ZrCl4 adsorption on chlorinated monoclinic HfO2(-111) bearing 2.3 μ1-Cl and 6.9 μ2-Cl per nm², coverage 0.76 per nm², intact by r2SCAN+rVV10 (remark: not checked against measurements) -> E_ads (negative for stable adsorption) -0.57 eV
unpassivated a-Al2O3 slab without adsorbates, inhibitor layer of (dimethylamino)trimethylsilane (bound by SiMe3(NMe2) → SiC4H12N* + CH3*), 1.11 nm² cell by rev-vdW-DF2//r2SCAN+rVV10 (remark: r2SCAN+rVV10 missed its lab check on layers' densities and losses; one more molecule would fit; one patch of a glass that a learned potential made) -> ΔE per molecule added, θ = 0 → 0.9 nm⁻² -2.39 eV, ΔE per molecule added, θ = 0.9 → 1.8 nm⁻² -0.61 eV
bare Mo(110) versus amorphous Si3N4 with 4.3 NH2 and 4.3 NH per nm², initial uptake of MoO2Cl2 after the inhibitor methanesulfonic acid (100 Pa; a full layer wherever it stays), precursor at 10 Pa by transition-state theory on r2SCAN+rVV10 (no better than guessing on published processes) (remark: this method missed its lab check on sticking probabilities; first steps on ideal surfaces, not a film's selectivity; one patch of a glass that a learned potential made; the limits are for a further step that takes 1 s or no time; the slab has a lower form; this approach missed its lab check on selectivity; uptake on Mo(110) is rough; uptake on Si3N4 may be too high) -> lower limit of log10 of the uptake-rate ratio Mo(110)/Si3N4 at 250 °C 3.8, lower limit of log10 of the uptake-rate ratio Mo(110)/Si3N4 at 400 °C 0.3, lower limit of log10 of the uptake-rate ratio Mo(110)/Si3N4 at 550 °C -2.2, upper limit of the common logarithm of the uptake rate on Mo(110) divided by that on Si3N4, 250 °C 4.9, upper limit of the common logarithm of the uptake rate on Mo(110) divided by that on Si3N4, 400 °C 3.9, upper limit of the common logarithm of the uptake rate on Mo(110) divided by that on Si3N4, 550 °C 3.3
silicon (100) surface in the 2×1 reconstruction with one hydrogen atom at each end of every dimer, etch step (*Si)2(*SiH)Si(NH2) + HF(g) → (*Si)2SiF(NH2) + *SiH2 (HF breaking the Si-Si dimer bond), 1.18 nm² cell by r2SCAN+rVV10 (remark: this method missed its lab check on barriers) -> activation energy Ea with respect to the adsorbed reactant state 1.63 eV, ΔE‡ measured from the separated reactants 1.04 eV, reverse barrier height 2.57 eV
gaseous B(allyl)Cl2, name: (allyl)dichloroborane by ωB97X-D3(BJ) -> shortest B–C bond length (central atom to ligand) 1.566 Å, center-to-ligand d_max(B–C) 3.660 Å, center–ligand internuclear distance R(B–Cl) 1.748 Å, angle between two B–Cl bonds 118 °, smallest Cl-B-allyl angle 100 degrees, largest Cl-B-allyl angle 140 degrees
w-Al0.67Sc0.33N:In with In at 2.08% of cation sites, stress-free, one quasi-random Al31Sc16InN48 cell by hybrid DFT (HSE06) (remark: not checked against measurements) -> a lattice parameter 3.270 Å, c-axis lattice constant 5.014 Å
LaB2C2 (P4/mbm) by DFT (r2SCAN) -> unit-cell parameter a 5.390 Å, c lattice constant 4.000 Å; vs measured: a = 5.402, c = 3.959 Å (diffraction)
aqueous equilibrium [Ce(H2PO4)(H2O)7]²⁺ + H2O ⇌ [Ce(HPO4)(H2O)8]⁺ + H⁺, ligand, in any protonation state: phosphate by ωB97M-V/C-PCM//B3LYP-D4 with no outer waters and a literature proton hydration energy (remark: the same calculation in ωB97M-V/SMD missed its lab check) -> acid dissociation constant (pKa) at 25 °C -4.3